Computed values

formula & symmetry & system & theory & remark & result & expt. \\
\hline
Zr2Se3S3 & Pm & - & HSE06 & - & ε$_∞$ 7.39; optical index n 2.72; double refraction 0.652; sub-bandgap reflectance 0.213; electronic polarizability volume 29.8 Å³ per formula unit & - \\
Ba$_3$In$_2$As$_4$ & C2/m, monoclinic & - & r2SCAN+rVV10 & - & ⟨ω$_{ph}$⟩ 109 cm⁻¹; Debye temperature from the first moment of the phonon density of states 210 K; largest phonon band gap 22 cm⁻¹; zero-point energy 20.3 meV per atom; c$_V$(298 K) 0.232 J/g·K & - \\
gittinsite (CaZrSi$_2$O$_7$) & - & - & r2SCAN & - & formation energy -3.3 eV/atom & - \\
As2O5 & P41212 & holes & HSE06+SOC & The holes are so heavy that they may hop rather than move in bands, which the calculation assumes & thermopower at 900 K for a doping level of 1e+18 cm⁻³ 800 uV/K; thermopower at 900 K for a doping level of 1e+19 cm⁻³ 602 uV/K; thermopower at 900 K for a doping level of 1e+20 cm⁻³ 404 uV/K; thermopower at 900 K for a doping level of 1e+21 cm⁻³ 206 uV/K & - \\
SrZnTeO$_5$ & C2/c, monoclinic & - & r2SCAN & - & static k value 12 & - \\
Rb2WBr6 & C2/m & - & r2SCAN+U+rVV10 & - & Rb RMS displacement per axis at 0 K 0.062 Å; W RMS displacement per axis at 0 K 0.037 Å; Br RMS displacement per axis at 0 K 0.056 Å & - \\
ScGe$_2$ & I4$_1$/amd, tetragonal & - & r2SCAN & - & total e–ph coupling constant 0.53; share of the total EPC constant due to the three lowest-frequency phonon branches 12 %; superconducting transition temperature 1.7 K; anisotropic T$_c$ 1.8 K; superconducting transition temperature from the McMillan formula 1.9 K; critical temperature T$_c$ estimated with the Allen–Dynes equation 2.0 K & ScGe2 (ZrSi2 type): superconducting temperature 1.3 K \\
orthorhombic AgGaS$_2$ & - & at 300 K & r2SCAN & - & lattice thermal conductivity κ$_L$ in the a direction 0.95 W/(m·K); b-axis lattice thermal conductivity 0.97 W/(m·K); κ$_L$ along c 0.98 W/(m·K) & AgGaS2 (I-42d): thermal conductivity 1.5 W/(m K) (in the basal plane, 300 K), thermal conductivity 1.4 W/(m K) (along c, 293 K) \\